Simulation summary

NaRhO₂ (P6₃mc), temperature: 300; PBEsol; lattice thermal conductivity along the most conductive direction at 300 K from the Boltzmann transport equation with PBEsol 36.29 W/m·K; smallest principal value of the PBEsol lattice thermal conductivity tensor at 300 K 5.90 W/m·K; anisotropy factor of κ_lat at T = 300 K (maximum/minimum, PBEsol functional) 6.2; directionally averaged isotopically pure lattice thermal conductivity κ_lat at 300 K from the Boltzmann transport equation with the PBEsol functional 26.19 W/m·K; mean relative phonon linewidth at 300 K (BTE, PBEsol) 0.9 %; mean free path at which the normalised cumulative κph reaches 0.5 at 300 K in PBEsol BTE calculations 32.6 nm
K2BaAg3Sb3 (P63/mcm); a learned potential, on a structure that the potential relaxed and DFT didn't; volume after relaxation with a machine-learning interatomic potential instead of DFT 31.16 Å^3/atom; E_f (MLIP energy and geometry, not DFT-relaxed) -0.434 eV per atom; ΔE_MLIP vs. competing phases (MLIP-relaxed, not DFT-relaxed) 93 meV atom⁻¹
Sr₂HgO₂Cl₂ (C2/m); r2SCAN; net magnetic moment μ 0.00 Bohr magnetons per atom
La₃O₃(BO₃) (Cmc2₁); r2SCAN; optical permittivity ε_opt 3.90; wavenumber of the lowest optical phonon at the Γ point 65 cm-1; max. Gamma-point phonon frequency (incl. LO/TO splitting) 1231 cm-1; mean infrared-active phonon frequency 179 cm-1
Sn₂TeBr₂ (R3̄m); HSE06+D3; mean atomic volume 32.0 Å^3/atom
NiF3 (R-3); a learned potential, quasi-harmonic to first order, on a structure that the potential relaxed and DFT didn't; MLIP-predicted CLTE at T = 300 K, averaged over the three axes 17.1 ppm/K; Grüneisen parameter γ at 300 K (MLIP) 0.87; thermal pressure coefficient at 300 K from a machine-learning potential 2.66 MPa/K; linear thermal expansion coefficient along the a axis at 300 K from a machine-learning potential 22.3 ppm/K; linear thermal expansion coefficient along the b axis at 300 K from a machine-learned potential 22.3 ppm/K; linear thermal expansion coefficient αc at 300 K calculated with a machine learning interatomic potential 6.6 ppm/K
KMo2ReTe3 (P21/m); r2SCAN+rVV10; current spin polarization (I_maj − I_min)/(I_maj + I_min) 0.0 %; vF (rms) 3.86 10⁵ m/s; minimum directional plasma frequency 0.38 eV; ρλ 48.7 10⁻¹⁶ Ω m²; minimum ρλ over the transport axes 17.3 10⁻¹⁶ Ω m²; (ρλ)_max (worst axis) 562.5 10⁻¹⁶ Ω m²
LaNiIn₄ (Cmcm); r2SCAN; mean atomic volume 23.0 Å^3/atom; vs lab value: volume = 22.78 Å³/atom (diffraction)